Simulation summary

With HSE06, we obtain for Na₅MgGeSb (space group No. 187) a calculated bandgap of 0.19 eV.
With r²SCAN, we obtain for RbBaBr₃ (space group No. 62) a mass density of 3.96 g cm⁻³ and an atomization energy per atom of 3.67 eV per atom.
With PET-MAD corrected by r2SCAN, we obtain for rutile zinc fluoride (space group No. 136) a magnitude of the volume change on fusion of 17 % and a ΔH_fus per unit mass of 400 kJ/kg.
Calculations on Hg₂Ru₂O₇ pyrochlore with r²SCAN yield a formation enthalpy of -0.86 eV per atom.
Calculations on LuNi2B2 (space group C2/c) with r²SCAN yield a V/N of 11.6 Å³/atom.
With r²SCAN, we obtain for LuCo₂Al (space group No. 225) a mass density of 9.16 g cm⁻³, an energy relative to competing phases of 87 meV atom⁻¹, an atomization energy per atom of 4.63 eV per atom and a DOS at E_F of 0.44 per eV per atom.
Calculations on Cu3ScS3 (space group P-31m) with HSE06 yield a magnetic moment of 0.00 μB per atom.
Calculations on Nb₃Co₂Ni₄Ga₃ (space group No. 164) with PBE yield an incompressibility of 184 GPa.
With r²SCAN, we obtain for ScRuSn (space group No. 189) a formation enthalpy of -0.52 eV per atom.
With r2SCAN+U, we obtain for Li₂Fe₅O₈ (space group No. 1) a maximum local magnetic moment of 3.67 μB, a saturation magnetic polarisation J_s of 0.25 T and a magnetic energy difference ΔE = E_other − E_FM (lowest-energy other order) of -238 meV per magnetic atom.
Calculations on Li₄NH (lithium nitride hydride) (space group No. 88) with r²SCAN yield a V/N of 9.6 Å³/atom. Experimentally, it has a volume of 9.79 Å³/atom (293 K, diffraction).
With r2SCAN+U+rVV10, we obtain for V₂O₂(SO₄)₃ (space group No. 5) (element: Li) an avg. E_bind of interstitial Li of 4.66 eV per atom, an average Li intercalation voltage of 4.66 V, a volume expansion upon Li insertion of -2.3 %, a number of Li atoms inserted per formula unit of 1 and an E_hull of the Li-filled phase (that phase excluded from the hull) of 27 meV atom⁻¹.
Calculations on Fr₂Rb₂OBr₂ (space group No. 189) with r2SCAN+rVV10 yield a V/N of 38.2 Å³/atom.
With PBE, we obtain for TiMoC₂ (space group No. 166) a mass density of 6.82 g cm⁻³, an energy relative to competing phases of 41 meV atom⁻¹, an atomization energy per atom of 7.27 eV per atom and a DOS at E_F of 0.33 per eV per atom.
Calculations on LiHfSn (space group No. 194) with r²SCAN yield a mass density of 8.89 g cm⁻³, an atomization energy per atom of 4.13 eV per atom and a DOS at E_F of 0.27 per eV per atom.
With r²SCAN, we obtain for MnOsF7 (space group P3m1) a magnetic polarization (J = μ_0M) from r2SCAN of 0.16 T.
Calculations on K₂PdTe₂ (space group No. 71) with r²SCAN yield a mass density of 4.45 g cm⁻³, an energy relative to competing phases of -32 meV atom⁻¹ and an atomization energy per atom of 3.02 eV per atom.
With PBE, we obtain for Cs2SbCl6 (space group Fm-3m) a V/N of 34.6 Å³/atom.
With PBE, we obtain for AgBaTeF (space group No. 129) a V/N of 25.5 Å³/atom.
Calculations on LiN₃ (lithium azide) (space group No. 166) with HSE06, on r2SCAN's cells yield a derivative of the HSE06 energy gap with respect to ln V of 2.34 eV and a pressure coefficient of the HSE06 band gap of -62.3 meV per GPa.
Calculations on GdFeB4 (space group Pbam) with r²SCAN (remark: the magnetic order is undecided) yield a maximum local magnetic moment of 6.96 μB, a saturation magnetic polarisation J_s of 1.09 T, an absolute DOS spin polarization at E_F of 21 % and a magnetic energy difference ΔE = E_other − E_FM (lowest-energy other order) of -28 meV per magnetic atom.
With r²SCAN, we obtain for CsMnScTe₃ (space group No. 63) a formation enthalpy of -1.23 eV per atom.
With r2SCAN+rVV10, we obtain for Li₂RuF₆ (space group No. 136) a magnetic moment of 0.00 μB per atom.
With r²SCAN, we obtain for Sc8Ru4Rh3 (space group Pm-3m) a magnetic moment of 0.00 μB per atom.